r2SCAN predicts that Sr2RuNbO6 (I4/m) has a mean atomic volume of 12.6 Å³ per atom.
rev-vdW-DF2 gives GeAs2Se4 (Cm) a mean atomic volume of 23.0 Å³ per atom.
r²SCAN+rVV10 predicts that orthorhombic TlIn2GaTe4 (I222) has a mean atomic volume of 31.4 Å³ per atom.
r2SCAN predicts that forsterite (Mg2SiO4) (Pnma) has a mean atomic volume of 10.3 Å³ per atom. In the lab, it shows a volume of 10.36 Å³/atom (295 K, diffraction).